crystal; symmetry; system; experiment; method; remark; result
Al1 Ga1 Se3; R32; -; -; r2SCAN meta-GGA; -; calculated min. direct gap 0.703 eV
Hf1 Ni1 Pd1; I4mm; -; -; DFT (PBEsol); -; K0 178 GPa
Al1 Ga1 N2; P-4m2; pressure: 10 GPa; -; r2SCAN meta-GGA; without LO-TO splitting; ω_max(Γ) 830 cm-1
As3 Cd3 Ga1 In2 S3; Cm; -; -; AM05; doubtful: the gap is so narrow that the bands may be inverted; conduction-band effective mass 0.03 mₑ
Br1 Cl4 I1 Tl2 Zr1; Cm; -; -; PET-OMAD-S (machine-learned potential); -; "transverse sound velocity vt of the polycrystalline aggregate 0.883 km s⁻¹; Debye temperature from elastic constants 94.52 K"
Co1 Nd1 Si3; I4mm; -; -; DFT (PBEsol); -; "length of lattice vector a 4.043 angstrom; cell length c 9.541 angstrom; ρ_calc 6.121 g/cc; mean nearest-neighbour distance 2.372 angstrom"
Ba1 Ni1 O2; Cmcm; -; volume = 15.66 Å³/atom (diffraction); r2SCAN meta-GGA; -; cell volume per atom 15.7 Å³/atom
Be1 Cd1 Se2; I-42d; -; -; r²SCANh; -; calculated bandgap 2.87 eV
Ba2 La1 O6 Ru1; P-1; (100)-plane biaxial strain: +0.5%; unstrained Ba2 La1 O6 Ru1 (P-1): volume = 15.59 Å³/atom (diffraction); r2SCAN meta-GGA; not the ground state; cell volume per atom 15.8 Å³/atom
Al1 Re1 Sn1; P4/nmm; -; -; r2SCAN meta-GGA; -; calculated bandgap 0.27 eV
Co3 Mo1; Pm-3m; -; Co3 Mo1 (P63/mmc): volume = 11.69 Å³/atom (diffraction); PET-OMat-S (machine-learned potential); -; cell volume per atom 11.5 Å³/atom
AuInSn; F-43m; -; -; WC; -; calculated bandgap 0.00 eV
Ti2Ta5Hf; I4/mmm; -; -; HSE06 hybrid DFT; without LO-TO splitting; ω_max(Γ) 202 cm-1
PtSeTe; C2/m; -; -; rev-vdW-DF2; -; electronic DOS in a window of about ±0.2 eV centered on the Fermi energy 0.392 states/eV per atom
SrMg2Si2O7; Imm2; -; -; DFT (PBEsol); -; static relative permittivity 15.7
Co1 Ta1 Ti1; Ima2; -; -; r²SCAN+SOC; -; "electronic DOS in a window of about ±0.4 eV centered on the Fermi energy 1.111 states/eV per atom; ΔE_mix vs. I4/mcm Ta2Co and I4/mcm Ti2Co 21.93 meV per atom"
CaO; P63/mmc; -; "CaO (Fm-3m): electronic permittivity = 3.4 (from n squared); CaO (NaCl type, Fm-3m): refractive index = 1.84 (average over various wavelengths)"; DFT-LDA; -; "frequency of the lowest Γ-point optical mode (negative values denote imaginary frequencies) 194.2 cm-1; average ε∞ 3.955; mean long-wavelength refractive index 1.989; signed birefringence (nε − nω) 0.057"
Ga1 Ni2 Ti1; P4/mmm; -; -; DFT (PBEsol); -; Debye temperature from elastic constants 378.8 K
PtTeO4; I-4; -; -; DFT (PBEsol); without LO-TO splitting; ω_max(Γ) 581 cm-1
Ti2ZrC; P63/mmc; -; -; HSE06 hybrid DFT; -; "elastic stiffness c33 223.0 GPa; elastic stiffness c44 48.67 GPa; VRH Poisson's ratio 0.275; polycrystalline P-wave velocity 6.567 km s⁻¹; transverse sound velocity vt of the polycrystalline aggregate 3.660 km s⁻¹; Debye temperature from elastic constants 487.1 K"
Mo1 Pt1; Amm2; -; -; MACE-MPA-0 (machine-learned potential); -; frequency of the lowest Γ-point optical mode (negative values denote imaginary frequencies) 73.47 cm-1
hcp Ni; P6_3/mmc; +3% [1-100]/[11-20] shear strain; unstrained Ni (Fm-3m): saturation moment per atom = 0.604 μB (extrapolated to 0 K); MGGAC; -; net magnetization 0.70 μB/atom
Ge1 Hf2; I4/mcm; (001)-plane biaxial strain: -3%; -; PET-OMat-S (machine-learned potential); -; "E(ε) − E(0) 29.42 meV per atom; mean in-plane stress (negative in compression) -7.881 GPa"
Co1 Ge4 Ir3; Pm; -; -; DFT-LDA; doubtful: it includes the strain energy of another functional's geometry; formation enthalpy -0.25 eV atom⁻¹
Ge1 Nb1 V4; Cmmm; -; -; HSE06 hybrid DFT; -; "electronic DOS in a window of about ±0.4 eV centered on the Fermi energy 0.647 states/eV per atom; G_VRH 56.54 GPa; Young's modulus (Voigt–Reuss–Hill average) 155.0 GPa; maximum zone-centre phonon frequency ω_max of the modelled cell 322.1 cm-1; ΔE_mix vs. Cmmm V5Ge and Cmmm Nb5Ge 65.92 meV per atom; VRH Poisson's ratio 0.371"
Cd1 I1 Li1 Te1; R3m; -; -; r2SCAN meta-GGA; -; "lattice thermal conductivity (κxx + κyy + κzz)/3 at 300 K 2.768 W/m-K; phonon thermal conductivity κph in the plane normal to c at 300 K 3.091 W/m-K; lattice thermal conductivity parallel to c (300 K) 2.122 W/m-K; average lattice thermal conductivity of the isotopically pure crystal at 300 K 2.787 W/m-K"
Ge2 N8 Si3 Sn1; R-3m; -; -; r2SCAN meta-GGA; -; calculated bandgap 2.38 eV
Br3 Cl1 Pd1 Tl2; Amm2; -; -; r2SCAN meta-GGA; -; cell volume per atom 33.8 Å³/atom
Br5 Cl1 Cs2 Ga2; P1; -; -; HSE06 hybrid DFT; doubtful: it includes the strain energy of another functional's geometry; ΔE_mix vs. P-1 CsGaCl3 and P-1 CsGaBr3 0.791 meV per atom
Au2 Sb1 Sn1; R-3m; (11-20)-plane biaxial strain: -0.75%; -; PET-OMat-S (machine-learned potential); -; cell volume per atom 23.6 Å³/atom
TiAu2; I4/mmm; -; -; HSE06 hybrid DFT; -; "electronic DOS in a window of about ±0.2 eV centered on the Fermi energy 0.314 states/eV per atom; spin polarization near the Fermi level 32.54 %; largest local spin magnetic moment μ_spin 0.667 μ_B"
Br1 Cs1 K2 O1; P4/mmm; -; -; MACE-MPA-0 (machine-learned potential); -; K0 20 GPa